With DFT (PBEsol), we obtain for PdNiGe2 (P4mm) a volume of 14 Å³/atom.
Calculations on Ga2AlSb3 (I-4m2) (-1% (001) biaxial strain) with DFT (PBEsol) yield a lattice constant a of 4.300 Å, a lattice constant c of 18.51 Å, a density of 5.161 g/cm³, a mean distance to the nearest neighbour of 2.643 Å, a shortest distance from Ga to its first shell of neighbours of 2.639 Å and a longest distance from Ga to its first shell of neighbours of 2.642 Å.
Calculations on Pt (Fm-3m) with revPBE yield a density of states within about 0.2 eV of the Fermi level of 1.907 states/eV per atom, a mean Fermi velocity of 4.047 10⁵ m/s, a shear modulus (Hill average) of 49.10 GPa, a Young's modulus (Hill average) of 137.8 GPa, an elastic constant C11 of 291.9 GPa and an elastic constant C12 of 210.2 GPa. In experiments on Pt (Fm-3m), the shear modulus is 61 GPa (fcc, commercial purity), the Young's modulus is 166 GPa (fcc), the C11 is 347 GPa (fcc) and the C12 is 245.8 GPa (single crystal, 300 K, inelastic X-ray scattering).
With r2SCAN meta-GGA, we obtain for lead zirconate titanate 50/50 (Pmm2) (+2% (010) biaxial strain) (remark: doubtful: it includes the strain energy of another functional's geometry) an energy relative to the unstrained cell of 11.72 meV/atom.